Simulation summary

According to r2SCAN+SOC, MgPd<sub>5</sub> intermetallic in Cmmm, No. 65 (ε<sub>biax</sub> = +1.2% in the (001) plane) has a volume of 15.2 Å³/atom.

According to HSE06+D3(BJ), tantalum tungsten molybdenum sulfide (TaWMo<sub>2</sub>S<sub>8</sub>) in P3m1, No. 156 has a volume of 17.1 Å³/atom.

At the HSE06 hybrid DFT level, ordered Hf<sub>0.5</sub>Ti<sub>0.5</sub>O<sub>2</sub> in I4<sub>1</sub>md, No. 109 (+2.4% strain applied along the [001] axis) shows a volume of 11.5 Å³/atom.

At the MACE-MPA-0 (machine-learned potential) level, mercury telluride (HgTe) in P4<sub>2</sub>/mnm, No. 136 shows a volume of 39.3 Å³/atom. In experiments on HgTe (F-43m), the volume is 33.70 Å³/atom (diffraction).

According to EAM (force field), Ti<sub>2</sub>Au intermetallic in I4/mcm, No. 140 has a volume of 19.0 Å³/atom.

At the SG4 level, HP3-SiS<sub>2</sub> shows a volume of 21.6 Å³/atom. In the lab, SiS2 (I-42d) shows a volume of 21.34 Å³/atom (diffraction).

According to r2SCAN+rVV10, tungsten fluoride (WF<sub>3</sub>) in C2/m, No. 12 (ε<sub>biax</sub> = +1.6% in the (001) plane) has a volume of 11.8 Å³/atom.

At the MS1 level, potassium zinc phosphide (KZnP) in P-6m2, No. 187 shows a volume of 24.6 Å³/atom. In experiments on KZnP (P63/mmc), the volume is 24.48 Å³/atom (diffraction).

At the r2SCAN meta-GGA level, ordered Ge<sub>0.75</sub>Sn<sub>0.25</sub> in R3m, No. 160 shows a volume of 25.9 Å³/atom.

At the DFT (PBEsol) level, lanthanum indium telluride (LaInTe<sub>2</sub>) in R3m, No. 160 shows a volume of 35.8 Å³/atom.

According to DFT (PBEsol), HfAuPtZn intermetallic in F-43m, No. 216 has a volume of 16.6 Å³/atom.

According to r2SCAN meta-GGA, rhombohedral SnTe has a volume of 32.9 Å³/atom. Measurements on SnTe (Fm-3m) find a volume of 31.55 Å³/atom (diffraction).

According to SevenNet-l3i5 (machine-learned potential), Mg<sub>2</sub>SiO<sub>4</sub> in Cmc2<sub>1</sub>, No. 36 (ε<sub>biax</sub> = -1.2% in the (001) plane) has a volume of 8.8 Å³/atom. As measured, unstrained Mg2SiO4 (Pnma) has a volume of 10.34 Å³/atom (296 K, diffraction).

At the HISS level, Ta2Zr5 in I4/mmm shows a volume of 22.1 Å³/atom.

According to SevenNet-0 (machine-learned potential), WMnFeAl intermetallic in F-43m, No. 216 (ε<sub>biax</sub> = +2% in the (001) plane) has a volume of 12.9 Å³/atom.

According to r2SCAN meta-GGA, ordered Mg<sub>0.5</sub>Cd<sub>0.5</sub>Se in R3m, No. 160 (-3.6% strain applied along the [0001] axis) has a volume of 27.1 Å³/atom.